First-principles data

With DFT (PBE), we obtain for Ca2IrN3 (I4mm) a cell volume per atom of 15.8 Å3/atom.
With r2SCAN meta-GGA, we obtain for pyroxene-type FeGeO3 a cell volume per atom of 11.3 Å3/atom. Experimentally, FeGeO3 (C2/c) has a volume of 11.36 Å³/atom (diffraction).
With r2SCAN meta-GGA, we obtain for Ca5Fe3O12 (P1) a cell volume per atom of 11.4 Å3/atom.
With r2SCAN meta-GGA, we obtain for K3SbS4 (I-43m) a cell volume per atom of 29.2 Å3/atom. As measured, K3SbS4 (Cmc21) has a volume of 29.12 Å³/atom (diffraction).
With r2SCAN meta-GGA, we obtain for ZnTiF6 (R-3) (no spin) a cell volume per atom of 13.0 Å3/atom.
With r2SCAN meta-GGA, we obtain for KHBPO5 (Cc) a cell volume per atom of 12.3 Å3/atom.
Calculations on Fe2CrVO6 (R3) with r2SCAN meta-GGA yield a cell volume per atom of 9.9 Å3/atom.
With r2SCAN+rVV10, we obtain for Lu2SnTe4 (C2/c) a cell volume per atom of 33.3 Å3/atom.
Calculations on LiAuF6 (R-3) with r2SCAN meta-GGA yield a cell volume per atom of 12.1 Å3/atom.
Calculations on Mg4MnO5 (P-6m2) with r2SCAN+U yield a cell volume per atom of 9.6 Å3/atom.
Calculations on Pt2RhO6 (Pnnm) with r2SCAN meta-GGA yield a cell volume per atom of 10.6 Å3/atom.
With r2SCANh, we obtain for BaZnAs2 (Imm2) a cell volume per atom of 25.3 Å3/atom.